* tetragonal holmium iron silicide HoFe2Si2 (space group I4/mmm): r²SCAN+DMFT at 600 K with a fixed double counting sensitivity of the electrical resistivity to a factor-of-ten decrease in the assumed scattering rate 28 %, electronic thermal conductivity κe in the paramagnetic state at 600 K from DMFT 13.3 W/(m·K)
* orthorhombic scandium iron silicide ScFe4Si2 (space group Pnnm), (120)-oriented surface: r2SCAN surface formation energy 2.16 J m-2
* clinopyroxene CaCoGe2O6: r²SCAN+U, with HSE06's ε∞ low-frequency dielectric constant 9.2
* TiFeNi6 (space group Fm-3m): r2SCAN density ρ 8.48 g/cm³, decomposition energy ΔEd (compound minus competing phases) 51 meV atom⁻¹, crystal binding energy relative to isolated atoms 4.91 eV atom⁻¹, electronic density of states at the Fermi level N(EF) 0.46 per eV per atom
* CeZnGe (space group P63/mmc): r2SCAN volume 22.3 Å³/atom
* orthorhombic Fe5Ni3 intermetallic (space group Cmmm): r2SCAN K0 180 GPa
* B11 AgTi (space group P4/nmm): r2SCAN ΔEf -0.03 eV atom⁻¹ [experiment: formation enthalpy = -3.199 kJ/mol (powder, direct synthesis calorimetry)]
* NaMnVO4 (space group Pnma): r²SCAN+U shear modulus μ 36 GPa, elastic modulus (E) 96 GPa
* rhombohedral SeSn2Te2 (space group R-3m): r²SCAN+rVV10 volume 29.8 Å³/atom
* triclinic (CH9N6)(C2H3O2N6) (space group P-1): G0W0@r²SCAN calculated lowest direct QP bandgap (G0W0, before subtracting the exciton binding energy) 6.58 eV
* trigonal cadmium zinc oxide CdZn3O4 (space group P3m1): r²SCANh (remark: without LO-TO splitting) highest Γ-point phonon frequency 592 cm⁻¹
* CuHg2BSe4 (space group I-42m): HSE06 calculated energy gap 0.85 eV
* hexagonal barium platinum germanide Ba2PtGe3 (space group P6/mmm): r2SCAN density ρ 7.00 g/cm³, decomposition energy ΔEd (compound minus competing phases) 15 meV atom⁻¹, crystal binding energy relative to isolated atoms 4.38 eV atom⁻¹, electronic density of states at the Fermi level N(EF) 0.40 per eV per atom
* thiospinel CuRh2S4: r2SCAN intrinsic resistivity at 300 K 206.6 μΩ-cm [experiment: resistivity = 1585 μΩ cm (spinel, 298 K)]
* monoclinic ZrCu intermetallic (space group Cm): r2SCAN (remark: the magnetic order is undecided) largest atom-resolved magnetic moment 0.06 μB, net magnetization 0.03 T, abs(P(EF)) 11 %
* hexagonal titanium molybdenum boride Ti2MoB6 (space group P6/mmm), spin-orbit: if heavy: r2SCAN lowest principal value of ρe-ph at 300 K from r2SCAN with any correction for spin-orbit interaction 10.96 μΩ-cm, resistivity anisotropy ρ_max/ρ_min (r2SCAN, with any spin-orbit correction) 1.50, r2SCAN Ziman electron-phonon resistivity at 77 K, SOC-corrected where applicable 1.04 μΩ-cm, phonon-limited TCR at 300 K (r2SCAN, including any SOC correction) 0.455 % per K, Drude relaxation time at 300 K 14.43 fs, ħω_p (r²SCAN) 5.25 eV